Calculated properties

NaBrF₂ (space group No. 166); PBEsol+D3(BJ); electron band mass: 0.87 m_e
TaSbO₅ (space group No. 107), P = 10 GPa; DFT-LDA; V/N: 17 A^3/atom
rock-salt CsCl (space group No. 225); GW (G₀W₀@PBE); calculated energy gap: 7.7 eV; vs expt.: CsCl (Pm-3m): band gap 8.3 eV
InN, +3.6% shear deformation between [0001] and [11̄00]; GFN1-xTB (tight binding) (remark: without LO-TO splitting); highest phonon wavenumber at q = 0 (without LO–TO splitting): 432 1/cm; vs expt.: InN (F-43m): highest zone-centre phonon 457 cm⁻¹ (film, Raman scattering)
Sn2GeMgO4, sheet, +0.8% uniaxial strain along a shortest lattice vector; GGA-PBEsol (remark: doubtful); electron band mass: 1.84 m_e
HfNbTi₂Si₄ (space group No. 25), P = 3 GPa; PET-MAD-S 1.6 (machine-learned potential); V/N: 15 A^3/atom
cubic perovskite PbZrO₃; GGA-PBE; lowest Γ-point phonon frequency excluding acoustic modes (imaginary reported as negative): -124.9 1/cm
VFeC (space group No. 156), P = 8 GPa; GGA-PBEsol; volume strain εV: -3.149 %